{"formula": "orthorhombic Cu3Ge", "case": "under uniaxial strain of -0.5% in the [001] direction", "xc": "DFT (r2SCAN)", "a [angstrom]": 4.183, "b-axis lattice constant [angstrom]": 5.256, "c-axis lattice parameter [angstrom]": 4.499, "crystallographic density Dx [g/cm3]": 8.841, "mean nearest-neighbour distance [angstrom]": 2.569, "d_min(Cu–first shell) [angstrom]": 2.562, "lab value": "Cu3Ge (Pmmn): a = 4.2 Å (on the paper's own axes)"}
{"formula": "K2O", "sg": "Pnma", "xc": "DFT (r2SCAN)", "lowest q = 0 optical phonon frequency ν_opt (minus sign if imaginary) [cm⁻¹]": 70.82, "lattice thermal conductivity at room temperature, averaged over x, y and z [W/m·K]": 1.164, "average κL at room temperature (isotopically pure) [W/m·K]": 1.165}
{"formula": "GaCsGeSeS3", "sg": "#1", "xc": "DFT-PBEsol", "ΔEf [eV atom⁻¹]": -0.68}
{"formula": "WIr3O8", "sg": "#71", "xc": "MACE-MPA-0 (machine-learned potential)", "Hill-averaged shear modulus GH [GPa]": 80.38, "E_VRH [GPa]": 218.4, "highest Gamma-point phonon wavenumber of the calculated cell [cm⁻¹]": 659.5, "ν_VRH": 0.359, "longitudinal sound speed in the polycrystalline material [km/s]": 5.815, "transverse elastic wave velocity in the polycrystal [km/s]": 2.730}
{"formula": "W3FeV4", "sg": "#229", "xc": "PET-OMat-S (machine-learned potential)", "bulk modulus B [GPa]": 229}
{"formula": "MgCd2HgSe4", "sg": "I-42m", "case": "+1.2% biaxial strain in the (001) plane", "xc": "DD-r²SCANH", "calculated Eg [eV]": 1.83}
{"formula": "Cr2PbI6", "sg": "#12", "xc": "rVV10", "remark": "without LO-TO splitting", "top zone-centre optical mode [cm⁻¹]": 186}
{"formula": "CdCa3O4", "sg": "#47", "case": "-1.5% (001) biaxial strain", "xc": "DFT-PBEsol", "remark": "without LO-TO splitting", "top zone-centre optical mode [cm⁻¹]": 458}
{"formula": "ZrCl4", "sg": "#121", "xc": "DFT (LDA)", "remark": "without LO-TO splitting", "top zone-centre optical mode [cm⁻¹]": 418}
{"formula": "YLaO4", "sg": "#1", "case": "+3% (010) biaxial strain", "xc": "PBEsol0", "calculated Eg [eV]": 5.06}
{"formula": "BaCs2Cl2Br2", "sg": "#139", "xc": "DFT (r2SCAN)", "conduction-band effective mass [m_0]": 0.43}
{"formula": "CuAu5", "sg": "Cmmm", "xc": "r²SCAN+rVV10", "density of electronic states g(E) within roughly 0.2 eV on either side of the Fermi level [states/eV per atom]": 0.252}
{"formula": "Ba2SeH2", "sg": "#164", "xc": "WC", "calculated Eg [eV]": 1.92}
{"formula": "Hg3ZnS3Te", "sg": "Pm", "xc": "DFT (r2SCAN)", "crystallographic density Dx [g/cm3]": 6.977, "mean nearest-neighbour distance [angstrom]": 2.486, "a [angstrom]": 6.889, "b-axis lattice constant [angstrom]": 4.237, "c-axis lattice parameter [angstrom]": 7.265, "lattice parameter β (conventional cell) [°]": 90.68}
{"formula": "Mg4SrBa", "sg": "#216", "xc": "PET-OMAD-S (machine-learned potential)", "atomic volume [Å^3/atom]": 31.6}
{"formula": "Hg3CuTi4", "sg": "#139", "xc": "RPA@PBEsol", "remark": "doubtful: it includes the strain energy of another functional's geometry", "ΔE_mix vs. P4/mmm TiHg and P4/mmm TiCu [meV/atom]": 33.20}